Calculated properties

LAK gives Ga5AlN6 [Cm] an average electron effective mass of 0.22 m₀.
PBEsol predicts that MgZn2O3 [P3m1] (P3m1 chemical order, 17% hetero-pairs) has a formation energy from the elements of -1.86 eV/atom.
r2SCAN predicts that a 2D sheet of ordered MoSe1.5S0.5 (remark: doubtful) has an EA of 4.27 eV.
PBEsol predicts that ordered ZnS0.1Se0.8Te0.1 [Cm] (under biaxial strain of -2% in the (001) plane) has an average electron effective mass of 0.10 m₀.
PBEsol predicts that BaVO2S [P4/mmm] has a calculated density of 5.593 g/cm^3, an average nearest-neighbour interatomic distance of 2.242 Å, an a-axis lattice constant of 4.040 Å, a c of 4.591 Å and an average distance from the V site to its 4 nearest neighbors of 2.020 Å.
PET-OMat-S (machine-learned potential) predicts that SnSi2O6 [C2] (at 3 gigapascals) has an atomic volume of 13.6 Å3/atom.
PBE predicts that CaMgAsBr [Pmm2] (in the unit cell of CaMgAsI) has a calculated band-gap energy of 0.89 eV.
PBE predicts that CdHgBe3Se5 [Imm2] (uniaxially strained by -1.2% along [100]) has a largest Hg–ligand distance in the first coordination shell of 2.669 Å and a mean lateral strain ε_lat of 0.296 %.
PBEsol gives HgZn2SeTe2 [P3m1] (at 2 gigapascals) a dilatation ΔV/V of -3.679 %.
PBE+D3(BJ) predicts that ordered GaTe0.5Se0.5 [P-6m2] (+2.4% (0001) biaxial strain, out-of-plane dimension fixed) has an average nearest-neighbour interatomic distance of 2.533 Å, a shortest Te–neighbor distance in the first coordination shell of 2.666 Å and a largest Te–ligand distance in the first coordination shell of 2.666 Å.
MACE-MPA-0 (machine-learned potential) gives Sn2CGe [R3m] (uniaxially strained by -1% along [1-100]) a strain energy Es of 0.474 meV per atom and an axial stress under uniaxial loading (tensile positive) of -0.684 GPa.
PBEsol gives FeCo2Pt [C2/m] a magnetic moment per atom of 1.64 μB/atom.
PBE predicts that V2NbTa2C5 [Immm] (uniaxially strained by +2.4% along [010]) has an a-axis lattice constant of 3.085 Å, a lattice parameter b of 4.488 Å, a c of 15.38 Å, a calculated density of 9.618 g/cm^3, an average nearest-neighbour interatomic distance of 2.162 Å and a shortest V–neighbor distance in the first coordination shell of 2.141 Å.
PET-OMat-S (machine-learned potential) gives Bi2InN3 [P-3m1] a frequency of the lowest Γ-point optical mode (negative values denote imaginary frequencies) of -126.3 cm-1.
r2SCAN gives SrMnCO2 [Pmmm] (uniaxially strained by +2% along [100]) a magnetic moment per atom of 0.00 μB/atom.
PBEsol predicts that PtCuAl2 [P4mm] has a formation energy from the elements of -0.37 eV/atom.
AM05 gives RhCoCuNi [Pmm2] (Pmm2 chemical order, 100% hetero-pairs) (remark: doubtful: it includes the strain energy of another functional's geometry) a configurational energy relative to the ordered Pmm2 structure containing 50% unlike pairs of -28.55 meV per atom.
PBEsol predicts that double perovskite Ba2LiOsO6 (+1.5% (111) biaxial strain, out-of-plane dimension fixed) (remark: doubtful: the smearing may have much effect on the result) has a magnetic moment per atom of 0.00 μB/atom.
PBEsol predicts that K4Ag2AsBi [Amm2] has an atomic volume of 31.9 Å3/atom.
PBE+D3(BJ) predicts that a sheet of Bi2OSe2 (on the lattice of Bi2OS2) has an ionization energy of 5.34 eV.
PBE gives Ga2AlP3 [Cc] (uniaxially strained by +0.75% along [001]) a calculated band-gap energy of 1.60 eV.
r2SCAN gives CsMnI3 [P6_3/mmc] an atomic volume of 41.3 Å3/atom. In experiments on it, the volume is 40.42 Å³/atom (diffraction).
PBE+U gives PdZnCr4O8 [F-43m] a largest atomic spin magnetic moment of 2.950 Bohr magnetons.
MACE-MPA-0 (machine-learned potential) gives Sr2ZrHfO6 [I4/m] a frequency of the lowest Γ-point optical mode (negative values denote imaginary frequencies) of -84.95 cm-1.
r2SCAN+rVV10 gives SrAl2PbO6 [P4/mmm] an atomic volume of 10.6 Å3/atom.
PBE predicts that Ti6AlSiC4 [P-6m2] (at 4 gigapascals) has an atomic volume of 12.1 Å3/atom.
r2SCAN+rVV10 gives CdCO3 [R-3c] (on the lattice of MgCO3) an average electron effective mass of 0.68 m₀.
SevenNet-l3i5 (machine-learned potential) predicts that SnO [Cmce] (remark: doubtful: it includes the strain energy of another functional's geometry) has a formation energy from the elements of -1.15 eV/atom. In experiments on SnO (romarchite, P4/nmm), the formation enthalpy is -285.8 kJ/mol.
LDA predicts that MnSe [I-4m2] (+2% (110) biaxial strain, out-of-plane dimension fixed) has a magnetic moment per atom of 0.00 μB/atom.
PBEsol predicts that MgCdZn2O4 [R3m] has an a-axis lattice constant of 3.291 Å, a c of 32.85 Å, a calculated density of 5.359 g/cm^3 and an average nearest-neighbour interatomic distance of 1.988 Å.
PBE predicts that Pb3SnTe4 [P4/mmm] (under biaxial strain of +2.4% in the (001) plane) has an atomic volume of 36.5 Å3/atom.
LDA predicts that ordered AgAl0.5Ga0.5Se2 [I-4] has a formation energy from the elements of -0.50 eV/atom.